rhombohedral MgAlInSiO<sub>6</sub> (No. 146) by hybrid DFT (HSE06) → mean electron effective mass 0.37 electron masses
Ag3Rh3Ir6Al4 (Cm), at 6 GPa by DFT (r2SCAN) → longest distance from Al to its first shell of neighbours 3.124 Å, change in volume -2.567 %
trigonal BaSiV<sub>2</sub>O<sub>8</sub> (No. 164) by hybrid DFT (HSE06) → calculated band gap 4.5 eV
NaLuSe2 (R-3m) by DFT-PBEsol → density 6.142 g/cm³, mean distance to the nearest neighbour 2.844 Å, lattice constant a 4.012 Å, lattice constant c 20.71 Å, mean distance from the Lu site to its 6 nearest neighbours 2.796 Å
tetragonal Ru<sub>5</sub>Sn<sub>2</sub>Si (No. 139) by PET-OMat-S (machine-learned potential) (remark: doubtful: it relaxed to a cell whose proportions differ from the given one's by over 8%) → bulk modulus 201 GPa
RbTlLi2Cd2Te4 (C222) by DFT-PBEsol → volume 30 Å³ per atom
triclinic Hf<sub>2</sub>Ga<sub>3</sub> (No. 2) by PET-MAD-S 1.6 (machine-learned potential) → bulk modulus 106 GPa
orthorhombic SrNiPdGaSi (No. 28) by hybrid DFT (HSE06) → volume 18 Å³ per atom
rhombohedral SnZnSi<sub>2</sub>O<sub>6</sub> (No. 146) by N12-SX → calculated smallest direct gap 4.186 eV, median energy of the optical transitions 10.08 eV
tetragonal Y<sub>4</sub>Pt<sub>4</sub>GaSn (No. 83) by OFR2 → density of states within about 0.4 eV of the Fermi level 0.564 states/eV per atom
rhombohedral Bi<sub>3</sub>In<sub>3</sub>ZrTe<sub>8</sub> (No. 166) by DFT (r2SCAN) → bulk modulus 29 GPa
rhombohedral CdZnSeTe (No. 160) by SG4 → lowest optical phonon at the zone centre (negative if imaginary) 33.62 cm⁻¹
Sc2Y2GaN5 (R-3m) by DFT-PBEsol → volume 12 Å³ per atom
Fe2PtAu3Ir2 (Pmmm), +0.8% biaxial strain in the (010) plane by DFT-PBEsol → net magnetic moment 1.0 μB per atom
hexagonal ordered In<sub>0.25</sub>Al<sub>0.75</sub>S (No. 186), under biaxial strain of +2% in the (0001) plane by HSE06+D3 → strain normal to the (0001) plane -0.954 %
triclinic C<sub>18</sub>H<sub>14</sub>O<sub>2</sub>Se<sub>2</sub> (No. 2), under biaxial strain of +0.75% in the (010) plane by evGW0@r2SCAN → calculated band gap 2.2 eV
trigonal In<sub>4</sub>NPBi<sub>2</sub> (No. 156), at 2 GPa by DFT-PBEsol (remark: doubtful) → density of states within about 0.2 eV of the Fermi level 0.446 states/eV per atom
SnSeO5 (C2/c) by PBEsol+D3(BJ) → calculated band gap 2.0 eV
cubic silicon(IV) chloride (No. 217), at 1 GPa by r2SCAN+D3(BJ) → onset of strong absorption (10 per μm) 6.894 eV, reflectance at 589 nm 6.688 %, refractive index at 589 nm 1.698, extinction coefficient at 589 nm 0.000, refractive index at 193 nm 2.091, extinction coefficient at 193 nm 0.002
tetragonal Mn<sub>8</sub>Ga (No. 139) by DFT-PBEsol → volume 11 Å³ per atom
MgMnRu4Ga2 (P4/mmm), at 7.5 GPa by PET-OMat-S (machine-learned potential) → volume 13 Å³ per atom
Cu2HgSnTe4 (Aem2) by BLYP → energy relative to the I-42m order 8.043 meV/atom
orthorhombic Au<sub>2</sub>CdGeTe<sub>4</sub> (No. 25) by DFT-PBEsol → density of states within about 0.4 eV of the Fermi level 0.328 states/eV per atom, energy relative to the I-42m order 17.83 meV/atom
rhombohedral zinc carbodiimide (No. 166), uniaxial strain ε = +2% along [1-100] by DFT (LDA) → calculated band gap 1.8 eV [measured: unstrained ZnCN2 (I-42d): band gap 4.32 eV (indirect gap)]